DFT results

formula & symmetry & system & measured & method & remark & result \\
\hline
Hf$_2$N$_2$O & I4/mmm & - & - & hybrid DFT (HSE06) & - & volume 17 Å³/atom \\
TiIr3O8 & R-3 & - & - & hybrid DFT (HSE06) & - & calculated band gap 0.0 eV \\
α-V2O5 & Pmmn & -0.5% biaxial strain in the (001) plane & unstrained V2O5 (Pmmn): static permittivity 13.84 & DFT-PBEsol & - & static dielectric constant 16 \\
Ag$_2$InSnSb$_2$ & R3m & - & - & optB88-vdW & - & formation energy 0.1 eV/atom \\
In$_2$AlNSb$_2$ & P3m1 & under 6 GPa & - & r2SCAN+rVV10 & - & calculated band gap 0.0 eV \\
TiV$_2$Si$_2$C$_5$ & P3m1 & - & - & hybrid DFT (HSE06) & without LO-TO splitting & highest zone-center phonon 826 cm-1 \\
Sc$_2$InN$_3$ & Immm & (010)-plane biaxial strain: -0.8% & - & TASK & - & calculated band gap 2.0 eV \\
ZrZnSn$_2$ & P4/mmm & under 1.5 GPa & - & DFT-PBEsol & - & volume 20 Å³/atom \\
IrAs$_2$ & P2$_1$/c & with the lattice vectors of CoAs$_2$ & - & DFT (r2SCAN) & - & calculated smallest direct gap 1.371 eV \\
LaMg & Imma & - & LaMg (Pm-3m): volume 31.29 Å³/atom (diffraction) & DFT (r2SCAN) & - & volume 31 Å³/atom \\
ScCuS$_2$ & R$\bar{3}$m & - & - & DFT-PBEsol & - & formation energy -1.2 eV/atom \\
Rb$_2$AlH$_5$ & P4/mmm & with the lattice vectors of Cs$_2$AlH$_5$ & - & WC & - & calculated band gap 2.1 eV \\
Pb2ZnS3 & C2/m & - & - & hybrid DFT (HSE06) & - & formation energy -0.5 eV/atom \\
Cs$_2$GeClBr$_5$ & I4mm & - & - & hybrid DFT (HSE06) & - & volume 36 Å³/atom \\
MgHg$_3$ZnTe$_5$ & R3m & +2.4% uniaxial deformation along [11$\bar{2}$0] & - & HISS & - & calculated smallest direct gap 0.774 eV; energy relative to the unstrained cell 2.873 meV/atom; uniaxial stress, positive in tension 1.163 GPa \\
B$_2$NP & P3m1 & (10$\bar{1}$0) biaxial strain, ε$_∥$ = +3%, ε$_⊥$ = 0 & - & DFT (r2SCAN) & - & lowest optical phonon at the zone centre (negative if imaginary) 294.0 cm⁻¹ \\
WNbCu3Al3 & P4mm & - & - & DFT-PBEsol & - & bulk modulus 157 GPa \\
Mg$_2$CdZnS$_4$ & P3m1 & - & - & PET-OMat-S (machine-learned potential) & - & bulk modulus 57 GPa \\
Mo$_2$WAl$_9$ & Fmmm & - & - & PET-OMAD-S (machine-learned potential) & - & volume 15 Å³/atom \\
Mg3ZnO4 & Pm-3m & -4.5% uniaxial strain along [111] & - & DFT-PBEsol & - & energy relative to the unstrained cell 18.81 meV/atom; uniaxial stress, positive in tension -13.46 GPa \\
FeSi-type PtAl & - & (111) biaxial strain, ε$_∥$ = +1.6%, ε$_⊥$ = 0 & - & CHGNet 0.3.0 (machine-learned potential) & - & energy relative to the unstrained cell 8.798 meV/atom; mean in-plane stress, positive in tension 5.677 GPa \\
CdHfO$_3$ & R3c & - & - & hybrid DFT (HSE06) & - & density 8.806 g/cm³; mean distance to the nearest neighbour 2.089 Å; lattice constant a 5.539 Å; mean distance from Hf to its 6 nearest neighbours 2.096 Å \\
BaPtInSn2 & Imm2 & - & - & DFT (r2SCAN) & - & density of states within about 0.2 eV of the Fermi level 0.392 states/eV per atom; Drude plasma energy (mean over directions) 4.032 eV; resistivity times mean free path, ρλ (mean over directions) 21.07 10⁻¹⁶ Ω m² \\
Ca$_4$N$_2$ClI & P$\bar{6}$m2 & ε = -3% along [11$\bar{2}$0], all other strain components zero & - & DFT (r2SCAN) & - & lowest optical phonon at the zone centre (negative if imaginary) 66.39 cm⁻¹ \\